Computed values

Al4Ni3Y (Im-3m) / BEEF-vdW / electronic density of states near the Fermi level (within about 0.4 eV): 0.976 states/eV per atom / highest Gamma-point phonon wavenumber of the calculated cell: 420.9 cm⁻¹
O3-LiMoO2, at 6 GPa / DFT (r2SCAN) / cell length a: 2.745 Å / c-axis lattice parameter: 15.84 Å / mass density: 6.503 g/cc / mean nearest-neighbour (NN) spacing: 2.040 Å / distance from lithium to the closest atom in its first coordination shell: 2.018 Å / longest Li–neighbour distance in the first coordination sphere: 2.018 Å [expt.: LiMoO2 (R-3m) at ambient pressure: a = 2.866, c = 15.474 Å (neutron powder diffraction)]
Cd5MgS2Te4 (P3m1) / DFT (r2SCAN) (remark: without LO-TO splitting) / highest Γ-point phonon frequency: 363 cm⁻¹
A15 Cr3Ge / CHGNet 0.3.0 (machine-learned potential) / volume: 12.1 Å³ per atom
Co3Al2Ga (P-3m1) / PET-OMAD-S (machine-learned potential) / shear modulus (VRH average): 97.15 GPa / polycrystalline Young's modulus (Hill): 247.3 GPa / highest Gamma-point phonon wavenumber of the calculated cell: 358.0 cm⁻¹ / ΔH_mix relative to CoAl (Pm-3m) and CoGa (Pm-3m): -3.172 meV per atom / VRH Poisson's ratio: 0.273 / aggregate compressional wave velocity VP: 6.500 km/s
MoO6RbSe (P312), on the lattice of RbMoTeO6 / LDA+SOC / electronic density of states near the Fermi level (within about 0.2 eV): 0.185 states/eV per atom
Ba2Pb2P2O (I4/mmm) / MACE-MPA-0 (machine-learned potential) / elastic modulus C44: 18.46 GPa / VRH Poisson's ratio: 0.298 / aggregate compressional wave velocity VP: 3.596 km/s / transverse sound velocity vt of the polycrystalline aggregate: 1.930 km/s / ΘD (elastic): 210.2 K
Sn2TiV5 (P-4m2) / MS-B86bl / electronic density of states near the Fermi level (within about 0.2 eV): 1.462 states/eV per atom